According to PET-MAD-S 1.6 (machine-learned potential), Pt4S4SeTe3 (R3m) has an average volume per atom of 24.3 Å3/atom.
According to MACE-MPA-0 (machine-learned potential), Nb3WO8 (P2/m) (at 10 GPa) (remark: doubtful: it relaxed to a cell whose proportions differ from the given one's by over 8%) has an average volume per atom of 11.7 Å3/atom.
According to PBE+D3(BJ), chalcopyrite CuGaTe2 (I-42d) has an average volume per atom of 27.1 Å3/atom.
At the LDA+U level, TaNbO5 (Pmc2_1) shows an average volume per atom of 15.9 Å3/atom.
At the revPBE level, rock-salt NbC shows an average volume per atom of 11.4 Å3/atom. In the lab, it shows a volume of 11.16 Å³/atom (diffraction).
According to MACE-MPA-0 (machine-learned potential), Ge2SnSiO8 (Immm) has an average volume per atom of 10.0 Å3/atom.
According to MACE-MPA-0 (machine-learned potential), MnSiCO (Cm) (-1.5% biaxial strain in the (001) plane) has an average volume per atom of 11.7 Å3/atom.
According to GGA-PBEsol, NaCuO2 (Cmc2_1) has an average volume per atom of 11.9 Å3/atom. Experimentally, NaCuO2 (C2/m) has a volume of 11.44 Å³/atom (diffraction).
At the PET-OMat-S (machine-learned potential) level, RbPbI2Br (Pmmm) (initially P21/m) shows an average volume per atom of 46.5 Å3/atom.
According to GGA-PBE, CaTbFe (Pnma) has an average volume per atom of 27.2 Å3/atom.
According to GGA-PBEsol, TiNiGe2Si2 (C2) has an average volume per atom of 14.1 Å3/atom.
According to GGA-PBE, Er10NiAl3 (P6_3/mmc) has an average volume per atom of 25.9 Å3/atom.
According to GGA-PBE, Ni4NbGe3 (Pm) has an average volume per atom of 13.8 Å3/atom.
According to r²SCAN, In3GaPAs3 (Pm) has an average volume per atom of 26.3 Å3/atom.
According to PET-OMat-S (machine-learned potential), CoNi3Si2 (P21/m) (+1.2% biaxial strain in the (001) plane) has an average volume per atom of 11.0 Å3/atom.
At the GGA-PBEsol level, VCu2Ge (P4/mmm) shows an average volume per atom of 12.6 Å3/atom.
At the PBE+U level, BaFeCrF7 (C2/c) shows an average volume per atom of 14.3 Å3/atom.
At the GGA-PBE level, TlReS4 (I4_1/amd) shows an average volume per atom of 31.5 Å3/atom.
At the Tersoff (force field) level, GeSi7 (Amm2) (P = 1.5 GPa) shows an average volume per atom of 20.0 Å3/atom.
According to PET-OMat-S (machine-learned potential), RuNiCu2 (Cm) ((100) biaxial strain, ε = +1%) has an average volume per atom of 12.3 Å3/atom.
At the DFT-LDA level, Ge3Si5 (P3m1) (-3% biaxial strain in the (0001) plane) shows an average volume per atom of 19.3 Å3/atom.
At the r²SCAN level, Y2ScInN4 (P4mm) shows an average volume per atom of 13.5 Å3/atom.
At the GGA-PBE level, Cs4Cu6Te5 (P31m) shows an average volume per atom of 41.2 Å3/atom.
According to GGA-PBE, Sc3CoBC3 (Cm) (-1.5% uniaxial strain along [100]) has an average volume per atom of 11.5 Å3/atom.
According to SevenNet-l3i5 (machine-learned potential), LiGaSe2 (R3m) (Pm order with 50% unlike pairs) has an average volume per atom of 24.3 Å3/atom. In experiments on LiGaSe2 (Pna21), the volume is 22.98 Å³/atom (diffraction).
At the GGA-PBE level, SrCu2O2 (I4_1/amd) ((110) biaxial strain, ε = +1%) shows an average volume per atom of 15.3 Å3/atom.
According to GFN1-xTB (tight binding), Si5GeN8 (Cc) (-2.4% axial strain in the [100] direction) has an average volume per atom of 11.5 Å3/atom.
According to GGA-PBE, HfTi7Si7Ge (Pm) (P = 3 GPa) has an average volume per atom of 15.1 Å3/atom.
At the TPSS level, AgAu3O2 (R-3m) ((0001) biaxial strain, ε = -1.5%) shows an average volume per atom of 17.7 Å3/atom.
At the GGA-PBEsol level, InBiC3N6 (R3c) shows an average volume per atom of 15.8 Å3/atom.
At the PET-MAD-S 1.6 (machine-learned potential) level, IrPt3Si4 (Pm) (+2.4% biaxial strain in the (010) plane) shows an average volume per atom of 15.2 Å3/atom.
According to PET-OMAD-S (machine-learned potential), Ta3WC4 (R-3m) (at 10 GPa) has an average volume per atom of 10.5 Å3/atom.